DFT results

| compound | space group | case | theory | remark | highest-frequency Γ mode without LO–TO splitting [1/cm] | experiment |
|---|---|---|---|---|---|---|
| CdGa2O4 | P-42m | under biaxial strain of +1.2% in the (001) plane | r2SCAN meta-GGA | without LO-TO splitting | 680 | - |
| WHfMo2S8 | P-6m2 | same cell size and shape as WTiMo2S8 | r2SCAN+D3(BJ) | without LO-TO splitting | 467 | - |
| Be4S3O | P-43m | same cell size and shape as Be4Se3O | DFT (PBEsol) | without LO-TO splitting | 630 | - |
| V4WC4 | I4/m | - | PET-OMAD-S (machine-learned potential) | without LO-TO splitting | 729 | - |
| Zn3Al | C2/m | - | HSE06 hybrid DFT | without LO-TO splitting | 271 | - |
| Cd2HgMgTe4 | Pmm2 | - | r2SCAN meta-GGA | without LO-TO splitting | 252 | - |
| Au3PSSe3 | Cm | - | r2SCAN meta-GGA | without LO-TO splitting | 432 | - |
| wurtzite BP | P6_3mc | - | DFT (PBEsol) | without LO-TO splitting | 807 | BP (zinc blende, F-43m): highest zone-centre phonon 794 cm⁻¹ (300 K, Raman scattering) |
| Sr2SSe | P4/mmm | - | DFT (PBEsol) | without LO-TO splitting | 180 | - |
| MgHfPtZn | F-43m | under biaxial strain of +1.5% in the (001) plane | DFT (PBEsol) | without LO-TO splitting | 278 | - |
| Nb8Ga | Fmmm | - | r2SCAN meta-GGA | without LO-TO splitting | 212 | - |
| KLaO2 | R-3m | under 5 GPa | DFT (PBEsol) | without LO-TO splitting | 434 | - |